Calculated properties

CoAl3 (P4/mmm, No. 123), using the TiAl3 cell parameters | AM05 | density of states N(E) averaged over approximately EF ± 0.2 eV: 0.490 states/eV per atom | mean Fermi speed: 5.861 10⁵ m/s
Ti2As (I4/mmm, No. 139) | HISS | density of states N(E) averaged over approximately EF ± 0.2 eV: 0.431 states/eV per atom
RbAu3Te2 (P-3m1, No. 164) | PET-MAD-S 1.6+D3(BJ) (machine-learned potential) (remark: without LO-TO splitting) | highest Γ-point phonon frequency: 208 1/cm
Ba3Sc2Cu2O5Te2 (I4/mmm, No. 139) | DFT (LDA) | hole eff. mass (directional harmonic avg.): 0.452 m_0
RbCd4P2As (P4/mmm) | DFT-r2SCAN | calculated smallest direct gap: 0.677 eV
SnFe3Ge2 (P6/mmm, No. 191) | PET-OMat-S (machine-learned potential) | formation energy: -0.1 eV atom⁻¹
VTaGe4 (P-1) | DFT-HSE06 | density of states N(E) averaged over approximately EF ± 0.4 eV: 0.287 states/eV per atom
MgAl2S4 (R-3m, No. 166) | PBEsol+D3 | formation energy: -1.3 eV atom⁻¹
Sc2O3 (P63/mmc, No. 194), using the In2O3 cell parameters | DFT-r2SCAN (remark: without LO-TO splitting) | highest Γ-point phonon frequency: 600 1/cm; vs measured: unstrained Sc2O3 (Ia-3): highest zone-centre phonon 669 cm⁻¹ (powder, Raman)
VCrIr3Mn3 (P-6m2, No. 187) | DFT-r2SCAN (remark: doubtful: a missing or small moment may come from starting with too little spin, or none) | mean nearest-neighbour distance: 2.537 Å | cell parameter a: 5.269 Å | c lattice constant: 4.128 Å | average of the 12 shortest interatomic distances from the Mn site: 2.599 Å
CdGeN2 (I-42d), +0.8% biaxial strain in the (001) plane | DFT-r2SCAN | mean atomic volume: 13 Å^3/atom
HfTiO6 (Pm) | r2SCAN+D3(BJ) | mean first-shell distance ⟨R⟩ for the O site: 1.902 Å